Simulation summary

Pd3In (space group P63/mmc)
functional: GGA-PBEsol
formation enthalpy: -0.4 eV atom⁻¹
lab value: Pd3In (I4/mmm): formation enthalpy -212.6 kJ/mol (powder, 320 K, liquid-tin solution calorimetry)

Zr3FeRh2 (space group No. 123)
functional: r²SCAN
formation enthalpy: -0.6 eV atom⁻¹

W4Cr (space group No. 87)
functional: GGA-PBEsol
V/N: 15 A^3/atom

SnPd2Cu (space group Fm-3m)
functional: HSE06
calculated VBM–CBM gap: 0.0 eV